DFT results

| crystal | space group | system | theory | remark | result | measured |
|---|---|---|---|---|---|---|
| HfSe2 | - | neutral Se-site vacancy in a sheet, 36-site supercell | PBEsol | doubtful | net μ_spin per cell 0.470 Bohr magnetons; largest local magnetic moment (spin contribution) 0.028 Bohr magnetons | - |
| ordered Sn0.6Si0.2Ge0.2 | Pm | - | SCAN | - | atomic volume 29.4 Å^3/atom | - |
| B6La | Pm-3m | (111) slab, 11.9 Å thick film | PET-OMat-S (machine-learned potential) | - | surface energy 1.58 J/m2 | - |
| roquesite (CuInS2) | - | (110) slab, 7.8 Å thick film | PBE | doubtful: it includes the strain energy of another functional's geometry | surface energy 0.40 J/m2 | - |
| Ti2Zr3Al | R32 | neutral Ti-on-Zr antisite, 24-atom cell, from the pure elements | PET-OMat-S (machine-learned potential) | - | E_form -0.05 eV | - |
| L10 InMg | - | (110) slab, 18.3 Å thick film | LDA | - | E_vac − E_F 4.17 eV | - |
| AsGa | - | (110) slab, 22.0 Å thick film | PBE+D3(BJ) | - | ionization potential 4.86 eV | ionisation energy = 5.47 eV ((110) face) |
| FHSr | F-43m | - | PBE+D3(BJ) | doubtful: the result may have an error that comes from the set-up or the analysis | maximum zone-centre vibrational frequency of the computational cell 988.1 1/cm | - |
| AlGaO3 | R3c | (11-20) slab, 7.3 Å thick film | HSE06@PBE | - | electron affinity χ 4.41 eV | - |
| B2 HfRu | Pm-3m | (110) surface, 6.8 Å film | PBE | doubtful: it includes the strain energy of another functional's geometry | surface energy 2.37 J/m2 | - |
| Co2NiSi6 | Immm | (100) slab, 3.8 Å thick film | PBE | - | nearest-neighbor distance averaged over all atoms 2.298 angstrom; film thickness (nucleus to nucleus) 2.144 angstrom; shortest nearest-neighbor distance 2.286 angstrom | - |
| AsGaInP | P3m1 | neutral Ga on the In site, 36-site supercell | PBEsol | - | calculated HOMO-LUMO energy gap ΔE_HL 0.000 eV | - |
| Sn6V6Y | P6/mmm | - | PBE | - | formation energy per atom -0.23 eV/atom | - |
| BiInSb2Te6 | Cm | sheet, 2 layers thick | PBE+D3(BJ) | doubtful | ionization potential 5.02 eV | - |
| Ti2RuAl | P4/mmm | - | PBE | - | calculated VBM–CBM gap 0.00 eV | - |
| Ni3Cu2Al5 | P4/mmm | (110) surface, 8.3 Å film | WC | - | E_vac − E_F 4.58 eV | - |
| IrCuAl4 | I422 | (100) surface, 12.1 Å film | LDA | - | average DOS within approximately ±0.2 eV of the Fermi level 0.408 states/eV per atom | - |
| HfZrS3Te | Cm | sheet, 1 layer | rVV10 | doubtful | E_vac − E_F 5.13 eV | - |
| B2FeNi | Pmn21 | (100) slab, 6.1 Å thick film | MACE-MPA-0 (machine-learned potential) | - | surface energy 2.47 J/m2 | - |
| D022-Ga3Ti | - | (100) slab, 7.6 Å thick film | SCAN | - | average DOS within approximately ±0.2 eV of the Fermi level 0.692 states/eV per atom | - |
| ScBi2SbTe6 | - | Cd substituting for Bi (site 2 of 2) in a sheet, 1 in 4 | PBEsol | - | calculated width of the largest electronic gap close to E_F 1.003 eV; calculated HOMO-LUMO energy gap ΔE_HL 0.000 eV | - |
| GeS3Sc2Se | Imm2 | - | LDA | - | calculated VBM–CBM gap 0.41 eV | - |
| Pb2SeTe | P-1 | neutral Se-on-Te antisite, 32-atom cell | r2SCAN | - | calculated width of the largest electronic gap close to E_F 0.755 eV; calculated HOMO-LUMO energy gap ΔE_HL 0.755 eV | undoped PbSe0.5Te0.5 (alloy, Fm-3m): band gap = 0.3 eV (300 K, optical gap) |
| RbGaF4 | I-4m2 | (100) surface, 7.4 Å film | LDA | - | calculated VBM–CBM gap 4.98 eV | - |
| Li15Si4 | I-43d | neutral Si self-interstitial, 38-atom host supercell, Li-rich regime | PBE+D4 | doubtful: it includes the strain energy of another functional's geometry | E_form 1.20 eV | - |
| LiNbO3-type MgO3Si | - | neutral Si-site vacancy, relative to the pure elements, supercell of 40 atoms | LDA | doubtful: it includes the strain energy of another functional's geometry | E_form 14.30 eV | - |
| ordered Mg0.5Zn0.5O | R3m | neutral Mg-site vacancy, 28-site supercell | PBEsol | - | net μ_spin per cell 2 Bohr magnetons; largest local magnetic moment (spin contribution) 0.301 Bohr magnetons | - |
| Bi3Ga3InP | R3m | - | PBE | - | atomic volume 31.5 Å^3/atom | - |
| La2Sb | I4/mmm | (100) slab, 4.7 Å thick film | PBEsol | - | E_vac − E_F 1.82 eV | - |
| C3NbTa2 | C2/m | - | PET-OMat-S (machine-learned potential) | - | atomic volume 11.3 Å^3/atom | - |
| ordered Ga0.8Al0.2P | R3m | - | LDA | - | second-order elastic constant C13 44.09 GPa; second-order elastic constant C33 182.0 GPa; second-order elastic constant C44 47.66 GPa | - |
| S6SnTa3 | P63/mcm | neutral Sn-site vacancy, 40-site supercell | LDA | - | mean radial displacement of the defect's first coordination shell (positive outward) -0.141 angstrom; maximum host-atom displacement 0.198 angstrom | - |